Cd$_3$Zn$_3$S$_4$Te$_2$ [P3m1, #156]; Stillinger-Weber (force field); volume per atom: 25 Å³ per atom
Ti$_2$MoSn [Cmcm, #63]; DFT-PBEsol; volume per atom: 17 Å³ per atom
KNaSn$_2$Cl$_6$ [R3, #146]; DFT-r2SCAN; volume per atom: 32 Å³ per atom
CaMgSe$_2$ [R3m, #160]; DFT-r2SCAN; volume per atom: 23 Å³ per atom
Ti$_6$HfAl [P$\bar{6}$m2, #187], +0.5% (0001) biaxial strain; DFT-PBEsol; volume per atom: 17 Å³ per atom
MgAs$_2$ [I4$_1$22, #98], external pressure of 2 GPa; mBEEF; volume per atom: 23 Å³ per atom
Pb$_3$HgSeTe$_3$ [Amm2, #38]; PET-OMAD-S (machine-learned potential); volume per atom: 32 Å³ per atom
Pb$_6$S$_3$SeTe$_2$ [C2/m, #12]; DFT-HSE06; volume per atom: 30 Å³ per atom
ZrSiO4 [I-4m2]; DFT-r2SCAN; volume per atom: 23 Å³ per atom [measured: ZrSiO4 (I41/amd): volume = 10.94 Å³/atom (diffraction)]
Mg$_2$CoSn [P6$_3$/mmc, #194], -1% [11$\bar{2}$0] uniaxial strain; DFT-HSE06; volume per atom: 18 Å³ per atom
RbLiMg$_3$O$_4$ [Cm, #8]; SevenNet-l3i5+D3(BJ) (machine-learned potential); volume per atom: 13 Å³ per atom
Tl$_3$NbSe$_4$ [I$\bar{4}$3m, #217]; DFT-r2SCAN; volume per atom: 31 Å³ per atom
MgPbZnSe$_3$ [P3m1, #156]; DFT-HSE06; volume per atom: 29 Å³ per atom
Ba$_2$As [I4/mmm, #139]; r²SCAN+SOC; volume per atom: 38 Å³ per atom [measured: volume = 38.07 Å³/atom (diffraction)]
chalcopyrite AgInSe2 [I-42d], +1% biaxial strain in the (110) plane; AM05; volume per atom: 28 Å³ per atom [measured: unstrained AgInSe2 (I-42d): volume = 27.27 Å³/atom (diffraction)]
BaPdAgGa [R3m, #160]; r²SCAN+SOC; volume per atom: 25 Å³ per atom
Sr$_2$TlInCl$_6$ [R3, #146]; DFT-r2SCAN; volume per atom: 34 Å³ per atom
Mg$_2$CdZnSe$_4$ [Cm, #8], -1.6% (001) biaxial strain; DFT-PBEsol; volume per atom: 25 Å³ per atom
Ba$_2$SrIn$_2$As$_2$P$_2$ [Cm, #8]; PBE0; volume per atom: 29 Å³ per atom
NbRuIrCu [Pmmm]; DFT-PBEsol; volume per atom: 14 Å³ per atom
A15 V$_3$Au, +1.2% (001) biaxial strain; MACE-MPA-0 (machine-learned potential); volume per atom: 15 Å³ per atom [measured: unstrained V3Au (Pm-3m): volume = 15.57 Å³/atom (diffraction)]
Ti$_4$Pt$_4$In$_2$BiSb [I$\bar{4}$, #82], +1.5% [110] uniaxial strain; r²SCAN+D3(BJ)-ATM; volume per atom: 20 Å³ per atom
V$_5$Pd [P4/mmm, #123]; DFT-PBEsol; volume per atom: 13 Å³ per atom
CaSnS$_2$ [P4/mmm, #123]; SevenNet-l3i5 (machine-learned potential); volume per atom: 24 Å³ per atom
Pb2MgSnSe4 [P2/m], +0.75% uniaxial strain along [010]; DFT-r2SCAN; volume per atom: 27 Å³ per atom
SiSn [P3m1], -1.2% biaxial strain in the (10-10) plane; DFT-r2SCAN; volume per atom: 27 Å³ per atom
MgY2Rh [P4/mmm]; DFT-r2SCAN; volume per atom: 24 Å³ per atom
AgRbBi$_2$S$_4$ [C2, #5]; DFT-HSE06; volume per atom: 32 Å³ per atom
Si$_6$CSn$_4$Ge [P1, #1]; DFT-r2SCAN; volume per atom: 22 Å³ per atom
MoRu3Al2 [Cmmm]; r²SCAN+SOC; volume per atom: 14 Å³ per atom
Al$_4$Se$_3$S$_2$ [C2/m, #12]; DFT-PBEsol; volume per atom: 19 Å³ per atom
Nb2CuRh [C2/m]; DFT-r2SCAN; volume per atom: 15 Å³ per atom